Calculated properties

crystal; space group; case; functional; remark; result; measured
rhombohedral BaTiO3; #160; +2.4% biaxial strain in the (0001) plane; vdW-DF-cx; -; "reciprocal of the direction-averaged inverse hole effective mass 1.326 m_e; energy relative to the unstrained structure 14.81 meV/atom; ⟨σ_∥⟩ (tension positive) 7.240 GPa"; -
NiRu; #123; -; PBEsol; -; average volume per atom 11.9 A^3/atom; -
In4GaSb5; #160; +1% uniaxial strain along [11-20]; PET-OMAD-S (machine-learned potential); -; average volume per atom 33.6 A^3/atom; -
L12 Ni3Ge; #221; -; r2SCAN; -; "average v_F 1.672 10⁵ m/s; Voigt–Reuss–Hill shear modulus 95.76 GPa; Hill-averaged Young's modulus 250.0 GPa; C11 307.8 GPa; C12 166.9 GPa; C44 117.6 GPa"; C11 263 GPa (single crystal), C12 143 GPa (single crystal), C44 103 GPa (L12)
Al8P3As5; #6; -1.2% uniaxial strain along [001]; PET-OMat-S (machine-learned potential); -; "energy relative to the unstrained structure 1.286 meV/atom; uniaxial stress σ (positive in tension) -1.526 GPa"; -
Hf3Ge3N8; #146; -; r2SCAN; -; calculated lowest direct band-gap energy E_dir 2.756 eV; -
GeSi3O8; #5; -2% biaxial strain in the (001) plane; PBEsol; -; average volume per atom 14.0 A^3/atom; -
MnRu3; #47; -; MACE-MPA-0 (machine-learned potential); without LO-TO splitting; highest Γ-point phonon frequency 174 cm-1; -
BaMg2Bi2; #164; +3% biaxial strain in the (0001) plane, other dimensions held; PBE+D3(BJ); -; "energy relative to the unstrained structure 14.88 meV/atom; ⟨σ_∥⟩ (tension positive) 2.263 GPa"; -
RuCoNi2Si8; R3m; -; PBEsol; -; ΔH_f -0.48 eV/atom; -
Ag2GaAlS4; Aem2; -; PET-MAD-S 1.6 (machine-learned potential); -; ΔH_f -0.73 eV/atom; -
Mg6ZnS7; R-3m; -1.5% uniaxial strain along [0001]; PBE; -; average volume per atom 17.5 A^3/atom; -